PBE run on Ga1 Ge1 H1 Sr1 (P3m1) (remark: without LO-TO splitting) finished: highest Γ-point phonon frequency = 1094 cm^-1
PET-OMAD-S (machine-learned potential) run on Sn2GePb2 (Imm2) (remark: without LO-TO splitting) finished: highest Γ-point phonon frequency = 195 cm^-1
SevenNet-l3i5 (machine-learned potential) run on O4 Si1 Sn1 (Cmmm), -1% biaxial strain in the (010) plane (remark: without LO-TO splitting) finished: highest Γ-point phonon frequency = 821 cm^-1
SevenNet-l3i5 (machine-learned potential) run on C1 Ge1 Pb2 (Cm) (remark: without LO-TO splitting) finished: highest Γ-point phonon frequency = 455 cm^-1
PBE run on rhombohedral Al4C3 (remark: without LO-TO splitting) finished: highest Γ-point phonon frequency = 845 cm^-1; vs measured: highest zone-centre phonon 864.4 cm⁻¹ (powder, Raman)
PBEsol run on Cl2 Cs1 Tl1 (P-3m1), on the lattice of CsTlBr2 (remark: without LO-TO splitting) finished: highest Γ-point phonon frequency = 126 cm^-1
MACE-MPA-0 (machine-learned potential) run on La1 O3 Sc1 (P21/m) (remark: without LO-TO splitting) finished: highest Γ-point phonon frequency = 581 cm^-1
PBEsol run on Hf1 Pb1 (Pm-3m) (remark: without LO-TO splitting) finished: highest Γ-point phonon frequency = 118 cm^-1
r2SCAN run on As1 In2 P1 (P-4m2), +2.25% uniaxial strain along [001] (remark: without LO-TO splitting) finished: highest Γ-point phonon frequency = 298 cm^-1
PET-MAD-S 1.6 (machine-learned potential) run on B2 RuAl (remark: without LO-TO splitting) finished: highest Γ-point phonon frequency = 320 cm^-1
SevenNet-l3i5 (machine-learned potential) run on Li2 Lu1 (Fd-3m) (remark: without LO-TO splitting) finished: highest Γ-point phonon frequency = 511 cm^-1
PW91 run on Mg1 N2 Si1 (R3m), on the lattice of MgGeN2 (remark: without LO-TO splitting) finished: highest Γ-point phonon frequency = 947 cm^-1; vs measured: unstrained Mg1 N2 Si1 (wurtzite-derived orthorhombic, Pna21): highest zone-centre phonon 1026 cm⁻¹ (powder, Raman)